DFT results

r²SCAN+rVV10 predicts that MgZn2Be3Te6 [Pna21] has a ρ$_{calc}$ of 5.07 g/cc, an E$_{compound}$ − E$_{competing}$ phases of 24 meV atom⁻¹ and an energy of cohesion of 3.21 eV per atom.
r²SCAN predicts that the (11-20) surface of AgPb4V3O12 [P-3] has a surface energy γ of 0.41 J m-2.
r²SCAN gives Mo2Au2CO2 [P-3m1] a ρ$_{calc}$ of 11.50 g/cc, an E$_{compound}$ − E$_{competing}$ phases of 53 meV atom⁻¹, an energy of cohesion of 5.38 eV per atom and a density of states at the Fermi energy of 0.16 per eV per atom.
r²SCAN gives TbNi4B [P6/mmm] an atomic volume of 12.1 Å³ per atom.
r²SCAN+rVV10 gives the (110) surface of Mg3ZnTe4 [P-43m] (against: water) a semi-local DFT ionization potential (IP) of 5.95 eV and a depth of the conduction band minimum below the vacuum level in semilocal DFT of 3.55 eV.
r²SCAN+U predicts that Ni$_{37}$Os$_2$O$_{40}$ [P$\bar{1}$] has a ΔH$_f$ of -1.16 eV per atom.
HSE06 gives Sc$_2$(CN$_2$)$_3$ [R$\bar{3}$c] a computed direct band gap of 4.71 eV.
r²SCAN gives the (111) surface of CaNiAs2 [Cmcm] (no spin) an electron work function of 4.23 eV.
r²SCAN gives Mn13Si2 [P-1] (remark: the magnetic order is undecided) a largest local moment of 3.51 Bohr magnetons, a saturation magnetic polarisation J$_s$ of 0.00 T and an unsigned degree of spin polarisation at E$_F$ of 0.00 %.
As measured, Hf (P63/mmc) has a volume of 22.38 Å³/atom (diffraction). r²SCAN gives Hf [Cm] an atomic volume of 22.6 Å³ per atom.
r²SCAN+rVV10 predicts that SrSnGe [Pnma] has a computed direct band gap of 0.54 eV.
r²SCAN gives TaNbC [P$\bar{3}$m1] a bulk modulus B$_0$ of 250 GPa.
HSE06 predicts that MgUO2Cl4 [C2/m] has a computed E$_g$ of 3.71 eV.
r²SCANh gives Sr7ZnSn8O24 [P4mm] (no spin) a computed E$_g$ of 3.19 eV.
r²SCAN+rVV10 gives RbY$_4$TaO$_9$ [P2$_1$/m] (face: (1 2 2)) a {122} Wulff area fraction of 44 %.
r²SCAN gives CaCdTe$_2$O$_8$ [P2/c] a bulk modulus B$_0$ of 104 GPa.